Compound	Space group	Case	Functional	Result	experiment
monoclinic NaCuO2	C2/m	-	r²SCAN+U	volume per atom 11.3 Å^3/atom	volume = 11.45 Å³/atom (diffraction)
LiBaAs	P-6m2	-	r²SCAN+rVV10	magnetic moment 0.00 μB/atom	-
trigonal Na2In3Bi3	P3m1	(01-11) slab	DFT-r2SCAN	surface energy γ 0.38 J m⁻²	-
orthorhombic Ru3AlSb4	Pmn2_1	-	r²SCAN+rVV10	magnetic moment 0.00 μB/atom	-
orthorhombic BaMnO2	Pna2_1	-	DFT-HSE06	mean AM spin splitting at the HSE06 level 0.012 eV	-
orthorhombic CuGeO3	Pnma	-	r²SCAN+U	magnetic moment 0.00 μB/atom	-
orthorhombic IrV2O7	Pnma	-	r²SCAN+rVV10	volume per atom 10.2 Å^3/atom	-
monoclinic Si3As5	C2/m	ISPIN = 1	r²SCAN+rVV10	calculated minimum vertical gap between the valence and conduction bands 1.27 eV	-
tetragonal MnRhIr	P4/mmm	(111) slab	DFT-r2SCAN	surface energy γ 2.47 J m⁻²	-
P4S10	Cc	-	r²SCAN+rVV10	volume per atom 29.5 Å^3/atom	-
Fe2Co3Sn	C2/m	-	DFT-r2SCAN	formation energy per atom 0.07 eV per atom	-
tetragonal CaRu2O5	P4_2/mnm	-	DFT-r2SCAN	formation energy per atom -1.67 eV per atom	-